Simulation summary

formula, space group, case, theory, remark, result, lab value
TaCo2Al, "Fm-3m, #225", "-2.25% uniaxial strain along [110], other dimensions held", HSE06, -, N(E) within ~0.2 eV of EF 0.139 states/eV per atom; spin polarization ratio near the Fermi energy 96.75 %; highest spin moment of any atom 1.354 μ_B; ΔE vs. the undeformed cell 8.405 meV atom⁻¹; uniaxial normal stress (compression negative) -9.277 GPa, unstrained TaCo2Al (Fm-3m): ordered moment = 0.75 μB (for Co)
Au2AgIn2Sn, "P-4m2, #115", "-2.25% biaxial strain in the (001) plane, other dimensions held", LDA, -, N(E) within ~0.2 eV of EF 0.334 states/eV per atom, -
NiGe, P213, on the lattice of RhGe, PBEsol, "doubtful: the average over energy may be far from the value at the Fermi level itself, and can even change the other way", N(E) within ~0.2 eV of EF 0.504 states/eV per atom, -
VNi2Si2, I4/mmm, on the lattice of TaNi2Si2, TPSS, -, N(E) within ~0.2 eV of EF 0.487 states/eV per atom; spin polarization ratio near the Fermi energy -51.44 %; highest spin moment of any atom 0.936 μ_B, -